Formula & Symmetry & Case & Functional & Remark & Theoretical lowest direct bandgap [eV] & experimental value \\
\hline
ScSbO4 & Cmmm & -3% biaxial strain in the (010) plane, other dimensions held & HSE & - & 4.096 & - \\
GeSi$_{2}$ & I$\bar{4}$m2 & +2.4% uniaxial strain along [001] & GLLB-SC & - & 1.061 & - \\
Zn$_{2}$CdS$_{2}$Se & P3m1 & - & HSE12 & doubtful & 1.478 & - \\
cubic BP & - & +2% uniaxial strain along [110] & HLE17 & - & 3.839 & BP (F-43m): smallest direct gap 4.25 eV (film, photo- and electroreflectance) \\